First-principles data

| Crystal | Symmetry | Case | Functional | Remark | Result | experimental value |
|---|---|---|---|---|---|---|
| Au | - | (3 1 1) facet, film thickness 3.7 Å | r2SCAN+D4 | - | electronic density of states near the Fermi level (within about 0.2 eV) 0.355 states/eV per atom | - |
| InAlN2 | P3m1 | - | PBEsol | - | volume per atom 12.9 A^3/atom | - |
| GeSi3 | Cmcm | (110) surface, 19.0 Å film, hydrogen-capped | HSE06@PBE | - | electron affinity (EA) 3.59 eV | - |
| ordered Mg₀.₅Zn₀.₅Se | P3m1 | - | PW91 | - | theoretical direct band gap 1.514 eV | - |
| F6 La1 Lu1 | P2/m | substitutional Hf impurity at the La site (HfLa), on 1 of 4 sublattice sites | PBEsol | - | energy of substitution 3.70 eV | - |
| ordered MoS₁.₅Te₀.₅ | Cm | - | HSE06@PBE | - | theoretical Eg 1.26 eV | - |
| Al1 N1 | - | (101̄0) facet, film thickness 8.1 Å | PBE | - | theoretical direct band gap 2.673 eV | bulk Al1 N1 (2H, P63mc): band gap = 6.2 eV (300 K) |
| VWN2 | Imm2 | Nb substituting for V, 1 in 8 | SevenNet-0 (machine-learned potential) | - | energy of substitution 0.64 eV | - |
| Mg6AgIn | P4/mmm | Mn substituting for Mg (next to 4 In and 8 Mg), 1 in 24 | r2SCAN | doubtful: it includes the strain energy of another functional's geometry | energy of substitution 0.28 eV | - |
| ordered In₁.₅Ga₀.₅O₃ | R3 | neutral O monovacancy (VO) (site 2 of 2), 40-atom cell, μi = μi(pure element) | MACE-MPA-0+D3(BJ) (machine-learned potential) | - | ΔEf 4.70 eV | - |
| rutile VO₂ | P4₂/mnm | (1 0 0) facet, film thickness 11.5 Å | PBE+U | doubtful: the cells may be in different spin or electronic states, so their differences needn't come from the stated change | electronic density of states near the Fermi level (within about 0.2 eV) 0.196 states/eV per atom | - |
| rhombohedral BN | - | - | HSE06@PBE | - | theoretical direct band gap 6.120 eV | BN (hexagonal (h-BN), P63/mmc): smallest direct gap = 6.45 eV (film, doped, 300 K, photocurrent excitation spectroscopy) |
| BaSr2Cl6 | P-6 | - | PBEsol | - | enthalpy of formation -2.59 eV atom⁻¹ | - |
| ordered In₀.₆Ga₀.₄P₀.₆As₀.₄ | Cm | neutral As monovacancy (VAs) (next to 1 Ga and 3 In), 30-atom supercell | r2SCAN | - | mean radial displacement of the defect's first coordination shell (positive outward) -0.255 Å; largest displacement of a host atom 0.486 Å | - |
| Cl1 O1 Sm1 | P4/nmm | (1 0 0) facet, film thickness 3.9 Å | r2SCAN | - | specific surface energy 0.31 J m⁻² | - |
| Be1 O2 Zn1 | I4̄2d | (1 1 0) facet, film thickness 6.1 Å | HSE06@PBE | - | theoretical Eg 4.35 eV | - |
| 1T-HfS2 | P-3m1 | sheet, 4 layers | optB88-vdW | - | theoretical Eg 1.29 eV | bulk HfS2 (1T octahedral layered, P-3m1): band gap = 1.96 eV |
| rhombohedral BiFeO₃ | R3c | - | PBE | not the ground state | enthalpy of formation -1.13 eV atom⁻¹ | - |
| In2GaBAl4N8 | Cm | - | PBE | - | direction-averaged hole mass mh (harmonic mean) 0.744 m0 | - |
| ordered In₀.₂₅Al₀.₂₅Ga₀.₅As₀.₇₅Sb₀.₂₅ | Cm | - | SevenNet-l3i5+D3(BJ) (machine-learned potential) | - | polycrystalline longitudinal sound velocity 4.224 km s⁻¹; aggregate shear-wave velocity VS 2.180 km s⁻¹; elastic Debye temperature θD 245.6 K | - |
| ordered Hf₀.₂₅Zr₀.₇₅SnSe₄ | - | freestanding sheet | PBE | doubtful: it includes the strain energy of another functional's geometry | enthalpy of formation -0.79 eV atom⁻¹ | - |
| Al1 B2 N3 | I4̄m2 | (1 0 0) facet, film thickness 5.4 Å | PET-OMat-S (machine-learned potential) | - | specific surface energy 0.55 J m⁻² | - |
| ilmenite CdSnO3 | R-3 | - | PBEsol | - | theoretical Eg 1.08 eV | band gap = 3.07 eV (ilmenite) |
| Zn3Si2GeN6 | P31m | In substituting for Si, 1 in 6 | PET-OMat-S (machine-learned potential) | - | energy of substitution 2.56 eV | - |